We ran PET-MAD-S 1.6 (machine-learned potential) on Pd2Zn3 (R-3m) and found that its lowest optical phonon frequency at Γ (imaginary shown as negative) is 113.4 cm⁻¹.

When La2PtPdP2 (P-6m2) (+2% biaxial strain in the (0001) plane) is calculated with r2SCAN, the lowest optical phonon frequency at Γ (imaginary shown as negative) is 69.49 cm⁻¹.

We ran PBEsol on zircon-type LuVO4 (I41/amd) (+1.6% biaxial strain in the (001) plane) and found that its lowest optical phonon frequency at Γ (imaginary shown as negative) is 102.3 cm⁻¹.

We ran PET-OMAD-S (machine-learned potential) on Pb₃S₂Te (P3̄m1) and found that its lowest optical phonon frequency at Γ (imaginary shown as negative) is 39.82 cm⁻¹.

When rhombohedral graphite (carbon) (R3̄m) (P = 1 GPa) is calculated with rev-vdW-DF2, the lowest optical phonon frequency at Γ (imaginary shown as negative) is 852.3 cm⁻¹.

We ran PET-OMat-S+D3(BJ) (machine-learned potential) on Na₄H₄TeSSe₂ (Cm) and found that its lowest optical phonon frequency at Γ (imaginary shown as negative) is 44.38 cm⁻¹.

When Ta2TiAl9 (Fmmm) is calculated with MACE-MPA-0 (machine-learned potential), the lowest optical phonon frequency at Γ (imaginary shown as negative) is 88.12 cm⁻¹.

We ran PET-OMat-S (machine-learned potential) on TaFeIrAl (F4̄3m) and found that its lowest optical phonon frequency at Γ (imaginary shown as negative) is 156.7 cm⁻¹.

When ε-InSe (P-6m2) (+1.2% biaxial strain in the (0001) plane) is calculated with rev-vdW-DF2, the lowest optical phonon frequency at Γ (imaginary shown as negative) is 20.29 cm⁻¹.

We ran PBEsol on magnesium ditantalate (C2/m) and found that its lowest optical phonon frequency at Γ (imaginary shown as negative) is -93.90 cm⁻¹, its mean high-frequency relative permittivity is 4.162 and its orientationally averaged refractive index in the long-wavelength limit is 2.040. When MgTa2O6 (P42/mnm) is measured, the refractive index is 2.07 (in the basal plane, direct focusing in a polarizing microscope).

When Sr₂PtPd₃ (R3̄m) ((101̄0) plane strained biaxially by -0.8%) is calculated with r2SCAN, the lowest optical phonon frequency at Γ (imaginary shown as negative) is 77.43 cm⁻¹.

We ran PBEsol on SrPtSn₂Si (I4mm) and found that its lowest optical phonon frequency at Γ (imaginary shown as negative) is 82.41 cm⁻¹.